DFT results

According to DFT (r2SCAN), MnNi3Al2 [P4/mmm, no. 123] (-0.75% strain applied along the [100] axis) has a DOS near EF (about ±0.2 eV) of 0.488 states/eV per atom, a spin polarisation of the electronic states near the Fermi level of -27.73 % and a largest local magnetic moment (spin contribution) of 3.749 μB.

At the DFT-PBE level, PtTe [P63/mmc, no. 194] shows a DOS near EF (about ±0.2 eV) of 0.546 states/eV per atom and a mean Fermi velocity ⟨vF⟩ of 6.627 10⁵ m/s.

At the DFT-PBEsol level, ScVSi2 [Pmc21] shows a DOS near EF (about ±0.2 eV) of 0.353 states/eV per atom.

According to DFT-PBE, AgAlTe2 [P-3m1, no. 164] (+3% (0001) biaxial strain, out-of-plane dimension fixed) (remark: doubtful) has a DOS near EF (about ±0.2 eV) of 0.158 states/eV per atom.

At the DFT-PBEsol level, HfCrNbN3 [Imm2, no. 44] (under an applied pressure of 16 GPa) shows a DOS near EF (about ±0.2 eV) of 0.418 states/eV per atom, a spin polarisation of the electronic states near the Fermi level of 0.92 % and a largest local magnetic moment (spin contribution) of 1.966 μB.

At the DFT (r2SCAN) level, FePtSi4 [R-3m, no. 166] shows a DOS near EF (about ±0.2 eV) of 0.347 states/eV per atom.

According to DFT-PBEsol, InMnO3 [P63/mmc, no. 194] (-2.4% (0001) biaxial strain, out-of-plane dimension fixed) (remark: not the ground state) has a DOS near EF (about ±0.2 eV) of 0.145 states/eV per atom, a spin polarisation of the electronic states near the Fermi level of -34.67 %, a largest local magnetic moment (spin contribution) of 3.235 μB, a strain energy per atom of 19.41 meV per atom and an average in-plane stress (tensile positive) of -11.24 GPa. In experiments on InMnO3 (P63cm), the ordered moment is 3.25 μB (for Mn, at 1.5 K, by neutron diffraction, on a powder).

According to DFT-PBE, ordered Hf0.25Ti0.75Si [Pm, no. 6] ((001)-plane biaxial strain: +1.2%) has a DOS near EF (about ±0.2 eV) of 0.306 states/eV per atom, a strain energy per atom of 3.648 meV per atom and an average in-plane stress (tensile positive) of 3.212 GPa.